First-principles data

HSE06@PBE gives ordered Mg0.25Zn0.75O [I-42m, tetragonal] a calculated Eg (direct) of 3.117 eV. As measured, Mg0.25Zn0.75O (alloy, P63mc) has a band gap of 3.83 eV (film, optical absorption).

DFT (r2SCAN) predicts that PbCdTe2 [R-3m, rhombohedral] (+2.4% uniaxial strain along [0001], other dimensions held) (remark: doubtful: the gap is so narrow that the bands may be crossed or inverted) has a calculated Eg (direct) of 1.364 eV.

GW (G₀W₀@PBE) gives LiBeAs [P4/nmm] a calculated Eg (direct) of 2.099 eV.

DFT-PBE predicts that InB7N8 [Amm2] (at 2 GPa) has a calculated Eg (direct) of 1.017 eV.

DFT (LDA) predicts that Ta3SbO10 [P4mm, tetragonal] (at 9 GPa) has a calculated Eg (direct) of 1.745 eV.

hybrid DFT (HSE06) predicts that BaPbTi2O6 [Amm2, orthorhombic] has a calculated Eg (direct) of 3.720 eV.

PBEsol+D3(BJ) gives hexagonal HgO (+1.5% biaxial strain in the (0001) plane, other dimensions held) a calculated Eg (direct) of 1.354 eV.

rSCAN predicts that monoclinic Na2CO3 (-1.2% biaxial strain in the (001) plane) has a calculated Eg (direct) of 4.536 eV.

hybrid DFT (HSE06) gives ordered Ge1.5Si1.5N4 [P31c, trigonal] a calculated Eg (direct) of 5.251 eV.

vdW-DF-cx gives Hf2ZrGeSi2N8 [C2, monoclinic] (+1% uniaxial strain along [010]) a calculated Eg (direct) of 1.777 eV.

PBE0@PBE predicts that cubic Cs3AlF6 has a calculated Eg (direct) of 9.605 eV.

r²SCAN+rVV10 gives SnPbSe2 [Pmn21, orthorhombic] a calculated Eg (direct) of 0.894 eV.

GW (G₀W₀@PBE) predicts that ScB3N4 [P-43m, cubic] (on the lattice of AlB3N4) has a calculated Eg (direct) of 4.761 eV.

GW (G₀W₀@PBE) gives NbVO5 [Cm] a calculated Eg (direct) of 3.584 eV.

DFT (LDA) gives LiSrLaHf3O9 [P3m1, trigonal] a calculated Eg (direct) of 3.507 eV.

hybrid DFT (HSE06) gives SrHfO3 [P63/mmc, hexagonal] (on the lattice of SrTiO3) a calculated Eg (direct) of 4.922 eV. Measurements on SrHfO3 (Pnma) find a band gap of 6.1 eV (film, spectroscopic ellipsometry).